| crystal | symmetry | system | functional | remark | work function Φ [eV] | lab value |
|---|---|---|---|---|---|---|
| AlB2-type ZrB2 | P6/mmm | (11-20) surface, 4.7 Å film | RPBE | - | 3.62 | ZrB2 (P6/mmm): work function = 3.67 eV (extrapolated to 0 K; increases linearly with temperature, thermionic emission) |
| ZrTiGe2Si2 | C2 | (100) face, 6.6 Å thick film | DFT-PBEsol | - | 4.14 | - |
| CuO | P42/mmc | (101) face, 10.2 Å thick film | DFT-PBE | - | 5.41 | CuO (tenorite, C2/c): work function = 5.3 eV |
| corundum-type Ti2O3 | - | (0001) face, 4.6 Å thick film | DFT-PBEsol | - | 3.34 | Ti2O3 (R-3c): work function = 3.9 eV (single crystal, (10-12) face, UHV cleaved) |
| In | - | film, in (110) orientation,, approx. thickness 15 Å, Sn instead of the outermost In | DFT-PBE | - | 4.20 | - |
| Hf3Sb2S3 | P-62m | (10-10) face, 18.8 Å thick film | DFT-PBEsol | - | 4.41 | - |
| FeCo2 | P-6m2 | (11-20) face, 4.9 Å thick film | DFT (r2SCAN) | - | 4.37 | - |
| Li2PdGa | F-43m | (110) face, 12.8 Å thick film | DFT (LDA) | - | 3.95 | - |
| Cd2P3I | C2/c | (001) surface, 14.7 Å film | HSE03 | doubtful: a missing or small moment may come from starting with too little spin, or none | 5.00 | - |
| Y2Re2AlSb | Amm2 | (010) face, 4.2 Å thick film | DFT-PBEsol | - | 3.71 | - |
| Sr2InSbN4 | C2/m | (100) surface, 11.6 Å film | DFT-PBE | doubtful | 1.81 | - |
| TaMoSe4 | Cm | 2D sheet, 1L nanosheet | rev-vdW-DF2 | - | 5.61 | - |
| Heusler TiCo2Sn | - | (110) face, 4.2 Å thick film | DFT-PBEsol | - | 4.18 | - |
| rock-salt HfN | Fm-3m | (001) surface, 4.5 Å film | PW91 | - | 2.93 | HfN (Fm-3m): work function = 3.7 eV |
| TiSnSe4 | P2/m | 2D sheet, layer count 4 | DFT-PBE | - | 5.62 | - |
| HfTaC2 | R-3m | (11-20) face, 4.8 Å thick film | DFT-PBE | - | 3.85 | - |
| TiNbRu4Al2 | R-3m | (10-10) face, 3.7 Å thick film | DFT-PBE | - | 4.23 | - |
| MnSnH3 | Cmcm | 2D sheet, layer count 2 | PBE+D3(BJ) | doubtful | 4.39 | - |
| NiFe | Pmma | (001) face, 17.2 Å thick film | vdW-DF2 | - | 4.45 | - |
| InC | P63/mmc | (0001) face, 10.0 Å thick film | WC | - | 4.28 | - |
| MnCoP | Pnma | (010) face, 6.9 Å thick film | DFT-PBE | - | 4.54 | - |
| TiWAl | Fmm2 | (001) face, 7.0 Å thick film | WC | - | 4.30 | - |
| MgCuSe2 | Pmn21 | (100) face, 6.0 Å thick film | DFT (LDA) | - | 5.66 | - |
| ThCu2Si2 | I4/mmm | (100) face, 6.1 Å thick film | DFT (r2SCAN) | - | 4.23 | - |
| NaZn2Ga2 | I4/mmm | (100) face, 7.9 Å thick film | DFT (LDA) | - | 3.95 | - |
| Ba2PdO3 | Immm | (010) surface, 6.2 Å film | DFT-PBE | - | 3.25 | - |
| AlSb | Cmcm | (110) surface, 8.4 Å film | DFT-PBEsol | - | 4.86 | AlSb (F-43m): work function = 4.86 eV (single crystal, (110) face, 300 K) |
| TaNb2C3 | I4/mmm | (001) face, 6.7 Å thick film | DFT (r2SCAN) | - | 3.37 | - |
| ordered Sc0.8Al0.2N | C2/m | (100) face, 4.5 Å thick film | DFT-PBEsol | - | 3.54 | - |
| FeSe | P4/nmm | 2D sheet, layer count 4 | DFT (LDA) | doubtful | 4.59 | FeSe (P4/nmm): work function = 5.05 eV (on the (001) face, by laser photoemission, on a cleaved crystal) |
| CrTe | - | (10-10) film, about 10 Å thick, with Se for the outermost Te | hybrid DFT (HSE06) | doubtful: this k-mesh is coarse for a metal | 4.79 | - |
| IrSn2 | Fm-3m | (111) face, 14.7 Å thick film | PBE+rVV10L | - | 4.34 | - |